Calculated properties

Q: What does HISS+SOC give for trigonal MoTaS3Se (P3m1)?
A: The computed energy gap is 0.00 eV.

Task: estimate the PBEsol+SOC result for tetragonal ZrAlNaO4 (I-4).
Answer: computed energy gap 4.17 eV

Q: What does DFT-PBEsol give for hexagonal GaScAl (P6_3/mmc)?
A: The computed energy gap is 0.00 eV.

Task: estimate the DD-r²SCANH result for triclinic BiSb5O8S (P1).
Answer: computed energy gap 2.91 eV

Q: What does HISS give for NbRhNi4 (F-43m)?
A: The computed energy gap is 0.00 eV.

Q: What does DFT-HSE06 give for monoclinic V2Hg2O7 (C2/m)?
A: The computed energy gap is 3.02 eV.

Q: What does DFT-HSE06 give for tetragonal Au2RuZr (P4/mmm)?
A: The computed energy gap is 0.00 eV.

Task: estimate the AM05 result for rhombohedral ordered Cd0.75Hg0.25SbAs (R3m).
Answer: computed energy gap 0.00 eV

Q: What does DFT (LDA) give for trigonal MoW5 (P-3m1) (lattice fixed to that of Ta5Mo)?
A: The computed energy gap is 0.00 eV.

Task: estimate the DFT-HSE06 result for monoclinic ordered AlP0.4As0.6 (C2).
Answer: computed energy gap 2.15 eV

Task: estimate the DFT-PBEsol result for Au2Ge2BiSb (Pm) (-1% uniaxial strain along [001]).
Answer: computed energy gap 0.00 eV

Q: What does DFT-HSE06 give for chalcopyrite magnesium silicon phosphide (uniaxial [001] strain of -2.25%, laterally clamped)?
A: The computed energy gap is 1.86 eV.
Experiment gives unstrained MgSiP2 (chalcopyrite, I-42d) a band gap of 2.34 eV (UV-vis-NIR transmittance).

Q: What does DFT-HSE06 give for AgAlSe2 (P-4m2)?
A: The computed energy gap is 1.83 eV.
In the lab, AgAlSe2 (chalcopyrite, I-42d) shows a band gap of 2.55 eV.

Q: What does DFT-HSE06 give for ZnPb5Se6 (C2/m)?
A: The computed energy gap is 1.22 eV.

Task: estimate the LDA+SOC result for Pd2Te2IBr3 (Pm).
Answer: computed energy gap 0.00 eV

Q: What does B1WC give for trigonal InZnCsCl6 (P312)?
A: The computed energy gap is 5.06 eV.

Q: What does DFT-HSE06 give for hexagonal Ga2PdPtTi2 (P-6m2) (16 GPa)?
A: The computed energy gap is 0.00 eV.

Q: What does DFT-r2SCAN give for PbZn3S4 (P-43m)?
A: The computed energy gap is 1.03 eV.

Q: What does r²SCAN+rVV10 give for monoclinic TiMoSe2Te2 (P2/m) (lattice fixed to that of HfTiSe2Te2)?
A: The computed energy gap is 0.00 eV.

Task: estimate the r²SCAN0 result for hexagonal NaKRbAs (P6_3mc).
Answer: computed energy gap 1.51 eV

Q: What does DFT-HSE06 give for tetragonal CdCuAgSiSe4 (I-4) (lattice fixed to that of AgCuCdGeSe4)?
A: The computed energy gap is 1.28 eV.

Task: estimate the DFT-PBEsol result for rhombohedral ordered ZnS0.4Se0.4Te0.2 (R3m) ((10-10) in-plane biaxial strain of -1.5%).
Answer: computed energy gap 0.25 eV

Q: What does DFT (LDA) give for trigonal Zn2Ni2NbTi (P-3m1) (5 GPa)?
A: The computed energy gap is 0.00 eV.

Q: What does DFT-HSE06 give for rhombohedral ordered Mg0.5Cd0.5S0.5Se0.5 (R3m) (-2.25% biaxial strain parallel to (0001), zero out-of-plane strain)?
A: The computed energy gap is 2.37 eV.